Computed values

Crystal & Symmetry & System & Theory & Volume per atom [Å^3/atom] & measured \\
\hline
AgCo4MnSe8 & #216 & - & PET-OMat-S (machine-learned potential) & 19.3 & - \\
C10H9N3 & #2 & at p = 1.5 GPa & HSE06+D3 & 9.0 & C10H9N3 (P-1) at ambient pressure: volume 10.40 Å³/atom (200 K, diffraction) \\
AgPd2Zn & #225 & - & SCAN & 15.0 & - \\
Co5Cu7 & #65 & - & SevenNet-l3i5 (machine-learned potential) & 11.5 & - \\